Relaxed structures from a DFT study of interstitial Si in AlAs (F-43m)

They can include metastable forms and reference structures, such as a clean host or a free molecule. Learned potentials proposed many of the starting structures, and made any amorphous part.

A periodic cell (Al27As27Si), relaxed in r2SCAN:
55
Lattice="-8.5181 0 8.5181 0 8.5181 8.5181 -8.5181 8.5181 0" pbc="T T T"
Si -1.366 1.508 1.422
Al -8.491 5.748 2.848
Al -2.778 5.606 2.861
As -4.28 4.244 4.231
As -7.014 7.143 4.229
As -9.92 9.963 4.19
Al -2.799 2.862 5.62
Al -8.507 8.508 5.612
Al -8.457 2.857 5.734
Al -11.322 5.66 5.694
Al -5.628 5.704 5.672
Al -14.144 8.524 5.678
As -12.637 9.915 7.041
As -7.134 9.96 7.033
As -6.97 4.24 7.115
As -9.864 7.064 7.079
As -4.245 7.142 7.117
As -9.917 12.812 7.063
Al -8.466 5.601 8.493
Al -14.138 5.67 8.528
Al -2.77 5.749 8.501
Al -11.268 8.493 8.506
Al -5.823 8.475 8.478
Al -13.921 11.398 8.474
Al -8.515 11.38 8.49
Al -16.774 8.588 8.573
Al -3.013 11.24 8.627
As -9.879 4.201 9.939
As -12.644 7.033 9.927
As -7.127 7.032 9.946
As -15.167 9.933 9.897
As -9.886 9.939 9.935
As -7.137 12.845 9.909
As -9.89 15.712 9.932
As -4.614 9.916 9.976
As -12.633 12.845 9.961
Al -3.004 8.581 11.302
Al -16.754 11.26 11.258
Al -14.147 14.19 11.346
Al -13.956 8.48 11.389
Al -8.5 8.495 11.364
Al -11.258 11.377 11.38
Al -5.848 11.394 11.397
As -9.901 7.066 12.793
As -7.132 9.914 12.831
As -12.641 9.957 12.837
As -15.541 12.758 12.766
As -9.856 12.809 12.808
As -12.754 15.596 12.791
Al -14.14 11.342 14.199
Al -16.962 14.185 14.186
Al -11.264 8.504 14.254
As -12.738 12.749 15.64
As -15.534 15.602 15.608
As -9.853 9.954 15.677
